First-principles data

We ran HSE06+D3 on C6H10S2 in P21/c and found that its length of lattice vector a is 5.255 Å, its cell parameter along the b axis is 13.85 Å, its lattice constant c is 11.47 Å, its ρ_calc is 1.248 g/cm^3, its nearest-neighbor distance averaged over all atoms is 1.169 Å and its angle β between the conventional lattice vectors a and c is 111.1 deg.
We ran DFT (PBEsol) on Zr2Ti2BiSb in I4mm, No. 107 and found that its length of lattice vector a is 3.968 Å, its lattice constant c is 15.66 Å, its ρ_calc is 8.199 g/cm^3 and its nearest-neighbor distance averaged over all atoms is 2.854 Å.
When Cd5ZnSSe5 in P3m1, No. 156 (biaxial ε∥ = -1%, (0001) plane) is calculated with HSE06 hybrid DFT, the length of lattice vector a is 4.215 Å, the lattice constant c is 21.18 Å, the ρ_calc is 5.373 g/cm^3, the nearest-neighbor distance averaged over all atoms is 2.584 Å, the shortest S–X distance (X in the first shell) is 2.510 Å and the longest S bond length in the first coordination shell is 2.547 Å.
When V4AlB5 in Amm2, No. 38 (under 4.5 GPa pressure) is calculated with r2SCAN meta-GGA, the length of lattice vector a is 2.940 Å, the cell parameter along the b axis is 2.999 Å, the lattice constant c is 21.12 Å, the ρ_calc is 5.078 g/cm^3, the nearest-neighbor distance averaged over all atoms is 2.020 Å and the shortest V–X distance (X in the first shell) is 2.154 Å.
We ran HSE06 hybrid DFT on Mg2HgZnS4 in Cm, No. 8 (biaxial ε∥ = -3%, (010) plane) and found that its length of lattice vector a is 12.82 Å, its cell parameter along the b axis is 4.116 Å, its lattice constant c is 6.759 Å, its ρ_calc is 4.185 g/cm^3, its nearest-neighbor distance averaged over all atoms is 2.386 Å and its shortest Zn–X distance (X in the first shell) is 2.317 Å.
When CF4 in C2/c, No. 15 (under 4 GPa pressure) is calculated with r2SCAN+D3(BJ), the length of lattice vector a is 7.869 Å, the cell parameter along the b axis is 3.864 Å, the lattice constant c is 7.550 Å, the ρ_calc is 2.899 g/cm^3, the nearest-neighbor distance averaged over all atoms is 1.321 Å and the shortest F–X distance (X in the first shell) is 1.320 Å. When CF4 (C2/c) is measured, a = 8.435, b = 4.32, c = 8.48 Å (diffraction, on the paper's own axes).
When Ti3SiB in Cmcm, No. 63 (under 2 GPa pressure) is calculated with r2SCAN meta-GGA, the length of lattice vector a is 3.337 Å, the cell parameter along the b axis is 9.985 Å, the lattice constant c is 8.396 Å, the ρ_calc is 4.333 g/cm^3, the nearest-neighbor distance averaged over all atoms is 2.268 Å and the shortest B–X distance (X in the first shell) is 2.168 Å.
When Zr2TaC2 in C2/c, No. 15 is calculated with r2SCAN meta-GGA, the length of lattice vector a is 5.589 Å, the cell parameter along the b axis is 9.957 Å, the lattice constant c is 5.580 Å, the ρ_calc is 8.702 g/cm^3, the nearest-neighbor distance averaged over all atoms is 2.210 Å and the angle β between the conventional lattice vectors a and c is 107.8 deg.
We ran r2SCAN+D3(BJ) on C9H8BrNO in P-1, No. 2 and found that its length of lattice vector a is 7.409 Å, its cell parameter along the b axis is 7.451 Å, its lattice constant c is 9.148 Å, its ρ_calc is 1.870 g/cm^3, its nearest-neighbor distance averaged over all atoms is 1.182 Å and its shortest C–X distance (X in the first shell) is 1.080 Å. As measured, it has a = 7.471, b = 7.526, c = 9.411 Å (298 K, X-ray diffraction, on the paper's own axes).
We ran r2SCAN meta-GGA on ordered Hf0.25Ti0.75O2 in Immm, No. 71 and found that its length of lattice vector a is 6.051 Å, its cell parameter along the b axis is 6.561 Å, its lattice constant c is 6.613 Å, its ρ_calc is 5.694 g/cm^3 and its nearest-neighbor distance averaged over all atoms is 1.962 Å.
When orthorhombic CsPbBr3 (biaxial ε∥ = -1%, (010) plane) is calculated with r2SCAN meta-GGA, the length of lattice vector a is 9.752 Å, the cell parameter along the b axis is 4.650 Å, the lattice constant c is 16.77 Å, the ρ_calc is 5.064 g/cm^3, the nearest-neighbor distance averaged over all atoms is 3.113 Å and the shortest Pb–X distance (X in the first shell) is 2.862 Å. When CsPbBr3 (perovskite, Pnma) is measured, a = 5.874 Å (on the paper's own axes). When unstrained CsPbBr3 (orthorhombic, Pnma) is measured, the density is 4.86 g/cm³.
When Sr2Ta2O7 in Cmc21, No. 36 (under uniaxial strain of -0.75% in the [010] direction) is calculated with r2SCAN meta-GGA, the length of lattice vector a is 3.970 Å, the cell parameter along the b axis is 27.15 Å, the lattice constant c is 5.717 Å, the ρ_calc is 6.996 g/cm^3, the nearest-neighbor distance averaged over all atoms is 2.040 Å and the shortest O–X distance (X in the first shell) is 1.858 Å. In experiments on Sr2Ta2O7 (Cmc21), a = 3.94, b = 27.15, c = 5.692 Å (diffraction, on the paper's own axes).
When Pb2MgSe3 in Immm, No. 71 (biaxial ε∥ = +1%, (001) plane) is calculated with HSE06 hybrid DFT, the length of lattice vector a is 4.185 Å, the cell parameter along the b axis is 6.099 Å, the lattice constant c is 12.62 Å, the ρ_calc is 6.967 g/cm^3, the nearest-neighbor distance averaged over all atoms is 2.875 Å and the shortest Se–X distance (X in the first shell) is 2.775 Å.
When Mg2Sc2Co in I4/mmm, No. 139 is calculated with DFT (PBEsol), the length of lattice vector a is 3.125 Å, the lattice constant c is 19.92 Å, the ρ_calc is 3.371 g/cm^3, the nearest-neighbor distance averaged over all atoms is 2.851 Å, the shortest Sc–X distance (X in the first shell) is 2.671 Å and the longest Sc bond length in the first coordination shell is 3.246 Å.
When HfPd in P4/nmm (+1.5% biaxial strain in the (110) plane) is calculated with r2SCAN meta-GGA, the length of lattice vector a is 3.410 Å, the lattice constant c is 6.372 Å, the ρ_calc is 12.77 g/cm^3, the nearest-neighbor distance averaged over all atoms is 2.734 Å, the shortest Hf–X distance (X in the first shell) is 2.734 Å and the longest Hf bond length in the first coordination shell is 3.410 Å.
When Sc3Zr2Co2 in C2/m, No. 12 is calculated with r2SCAN meta-GGA, the length of lattice vector a is 11.04 Å, the cell parameter along the b axis is 3.262 Å, the lattice constant c is 8.311 Å, the ρ_calc is 5.286 g/cm^3, the nearest-neighbor distance averaged over all atoms is 2.547 Å and the angle β between the conventional lattice vectors a and c is 114.0 deg.